Simulation summary

Compound; Space group; System; experimental value; Theory; Result
manganese cobalt arsenide (MnCoAs); P4/nmm, #129; (001) plane strained biaxially by -1%; -; DFT-PBEsol; "a-axis length 3.548 Å; c 5.936 Å; crystal density 8.393 g/cc; mean nearest-neighbour distance 2.358 Å; shortest Co nearest-neighbour distance 2.332 Å; maximum distance from Co to its first-shell neighbors 2.682 Å"
magnesium cobalt germanide (MgCo₆Ge₆); P6/mmm, #191; -; a = 5.071, c = 7.745 Å (diffraction); DFT-PBE; "a-axis length 5.067 Å; c 7.714 Å; crystal density 7.879 g/cc; mean nearest-neighbour distance 2.448 Å"
indium aluminum oxide (InAlO₃); R3c, #161; -; -; DFT-PBEsol; "a-axis length 5.153 Å; c 13.37 Å; crystal density 6.148 g/cc; mean nearest-neighbour distance 1.938 Å; shortest Al nearest-neighbour distance 1.898 Å; maximum distance from Al to its first-shell neighbors 1.990 Å"
AgCuCl2; R-3m; -; -; DFT-PBEsol; "a-axis length 3.582 Å; c 19.16 Å; crystal density 5.669 g/cc; mean nearest-neighbour distance 2.556 Å"
Si₂CSn; Pmm2, #25; -; -; DFT-PBEsol; "a-axis length 3.217 Å; b 3.921 Å; c 5.463 Å; crystal density 4.503 g/cc; mean nearest-neighbour distance 2.098 Å; shortest Sn nearest-neighbour distance 2.236 Å"
beta-BiI; -; uniaxial strain ∥ [100]: +1.5%; BiI (C2/m): a = 14.359, b = 4.423, c = 10.481 Å (single crystal, 302 K, single-crystal X-ray diffraction, on the paper's own axes); r2SCAN+D3(BJ); "a-axis length 15.06 Å; b 4.358 Å; c 10.61 Å; crystal density 6.780 g/cc; mean nearest-neighbour distance 3.082 Å; shortest I nearest-neighbour distance 3.111 Å"
indium gallium aluminum antimonide (InGa₂AlSb₄); Pmm2, #25; (001) plane strained biaxially by -2.4%; -; DFT-r2SCAN; "a-axis length 4.310 Å; b 4.314 Å; c 12.78 Å; crystal density 5.370 g/cc; mean nearest-neighbour distance 2.665 Å; shortest Ga nearest-neighbour distance 2.643 Å"
thallium chromium oxide (Tl₃CrO₃); I-43m, #217; -; -; PBE+U; a-axis length 11.50 Å